{"compound": "monoclinic Al2Li2MgS5", "space_group": "#4", "method": "r²SCAN", "cell volume per atom [Å³/atom]": 20.4}
{"compound": "tetragonal Fe4Ge7Hf4", "space_group": "#139", "method": "r²SCAN", "cell volume per atom [Å³/atom]": 15.3}
{"compound": "CaCeAlO4", "space_group": "I4mm", "method": "r²SCAN+U", "cell volume per atom [Å³/atom]": 11.9}
{"compound": "tetragonal AsGa4P2Sb", "space_group": "#82", "method": "r²SCAN+rVV10", "cell volume per atom [Å³/atom]": 22.5}
{"compound": "rhombohedral Al2Ni3Si3", "space_group": "#160", "method": "r²SCAN", "cell volume per atom [Å³/atom]": 12.9}
{"compound": "triclinic Bi6F22Ti", "space_group": "#2", "method": "r²SCAN", "cell volume per atom [Å³/atom]": 15.3}
{"compound": "Hg3Ga2S6", "space_group": "P31", "system": "no spin", "method": "r²SCAN", "cell volume per atom [Å³/atom]": 23.8}
{"compound": "monoclinic As5SSc6", "space_group": "#12", "method": "r²SCAN", "cell volume per atom [Å³/atom]": 20.1}
{"compound": "SbPO4", "space_group": "P21/m", "method": "HSE06", "cell volume per atom [Å³/atom]": 14.6}
{"compound": "orthorhombic Al4Fe3Ni", "space_group": "#51", "method": "r²SCAN", "cell volume per atom [Å³/atom]": 12.2}
{"compound": "hexagonal CeCu3Ni2", "space_group": "#191", "method": "PBEsol", "cell volume per atom [Å³/atom]": 13.8}
{"compound": "tetragonal Ba5Cr2Cu2O7Te2", "space_group": "#139", "method": "r²SCAN", "cell volume per atom [Å³/atom]": 18.5}
{"compound": "plattnerite (O2Pb)", "expt.": "volume 13.88 Å³/atom (diffraction)", "method": "HSE06", "cell volume per atom [Å³/atom]": 13.9}
{"compound": "orthorhombic PtSi", "space_group": "Pnma", "expt.": "volume 14.79 Å³/atom (diffraction)", "method": "revTPSS", "cell volume per atom [Å³/atom]": 14.8}
{"compound": "tetragonal BeCuRbTe2", "space_group": "#119", "method": "r²SCAN+rVV10", "cell volume per atom [Å³/atom]": 25.9}
{"compound": "trigonal Ag14Co16Mn4O42Te", "space_group": "#143", "method": "r²SCAN+U+rVV10", "cell volume per atom [Å³/atom]": 10.8}
{"compound": "CuCdZnTe3", "space_group": "P-3m1", "method": "PBEsol", "cell volume per atom [Å³/atom]": 27.7}
{"compound": "LiIn", "space_group": "Pm-3m", "expt.": "LiIn (Fd-3m): volume 19.53 Å³/atom (diffraction)", "method": "r²SCAN", "cell volume per atom [Å³/atom]": 19.1}
{"compound": "monoclinic AgAlMgO4Zn", "space_group": "#7", "method": "r²SCAN", "cell volume per atom [Å³/atom]": 12.2}
{"compound": "CdZnSeS", "space_group": "P3m1", "method": "r²SCAN", "cell volume per atom [Å³/atom]": 24.0}
{"compound": "orthorhombic CuO6V2", "space_group": "#55", "method": "HSE06", "cell volume per atom [Å³/atom]": 14.5}
{"compound": "monoclinic BLa24O48V7", "space_group": "#6", "method": "HSE06", "cell volume per atom [Å³/atom]": 15.9}
{"compound": "monoclinic Ag2Au4Pt3", "space_group": "#12", "method": "r²SCAN+rVV10", "cell volume per atom [Å³/atom]": 16.3}
{"compound": "α-O4SZn", "expt.": "volume 11.48 Å³/atom (diffraction)", "method": "HSE06", "cell volume per atom [Å³/atom]": 11.7}
{"compound": "orthorhombic Ga2Hf6Ir", "space_group": "#63", "method": "r²SCAN", "cell volume per atom [Å³/atom]": 19.9}
{"compound": "orthorhombic In12Mg2PSn10Te23", "space_group": "#44", "method": "r²SCAN+rVV10", "cell volume per atom [Å³/atom]": 29.8}
{"compound": "Mg2IrO4", "space_group": "Imma", "method": "r²SCAN", "cell volume per atom [Å³/atom]": 11.0}
{"compound": "tetragonal Ag5Hf12Os4Re5", "space_group": "#83", "method": "r²SCAN", "cell volume per atom [Å³/atom]": 17.8}
{"compound": "trigonal S6Ta2Zn", "space_group": "#162", "method": "r²SCAN+D4", "cell volume per atom [Å³/atom]": 20.6}
{"compound": "In32BiP31", "space_group": "P-43m", "method": "r²SCAN+rVV10", "cell volume per atom [Å³/atom]": 25.8}
{"compound": "Y2AlSi2", "space_group": "Immm", "expt.": "volume 20.17 Å³/atom (diffraction)", "method": "r²SCAN", "cell volume per atom [Å³/atom]": 20.4}
{"compound": "hexagonal Nb5PSi3", "space_group": "#193", "method": "r²SCAN", "cell volume per atom [Å³/atom]": 15.6}